Q: What does PBEsol give for a neutral vacancy on the bromine sublattice (V_Br) (site 2 of 2) in Ti2HgBr4 [C2/m, No. 12] (28-atom cell, from the pure elements)?
A: The formation energy E_f is 3.30 eV.

Task: estimate the GW (G0W0 from HSE06) result for a substitutional cadmium impurity at the tantalum site (Cd_Ta) (3-fold site) in Ba5Ta4O15 [P-3m1, No. 164] (1 in 4) (remark: doubtful).
Answer: calculated maximum gap around the Fermi energy 2.248 eV
As measured, undoped Ba5Ta4O15 (P-3m1) has a band gap of 4.5 eV (powder, diffuse reflectance).

Task: estimate the PBEsol result for Ba2SrIn [I-4, No. 82].
Answer: stiffness matrix element C33 20.90 GPa, stiffness matrix element C44 5.02 GPa and isotropic Poisson ratio (VRH) 0.389

Q: What does LDA give for Mg2LaSnGe(100) surface [I4mm, No. 107] (6.6 Å film) (remark: doubtful: it includes the strain energy of another functional's geometry)?
A: The specific surface energy is 1.12 J/m^2.